Melting point: theory against experiment

PbFI (P4/nmm): calculated: DFT (r2SCAN) 637.1 K | expt.: 432 °C, or 705 K (incongruent)
rutile-type CaCl2: calculated: DFT (r2SCAN) 989.2 K | expt.: 1048 K (CRC Handbook value); 1045 K (quoted from Patnaik)
diamond-cubic Ge (Fd-3m): calculated: DFT (r2SCAN) 1350 K | expt.: 1210 K (handbook value); 1211 K (CRC Handbook value); 945 °C, or 1218 K
rutile ZnF2 (P42/mnm): calculated: PET-MAD corrected by r²SCAN, by thermodynamic integration 1140 K | expt.: 872 °C, or 1145 K (tetragonal)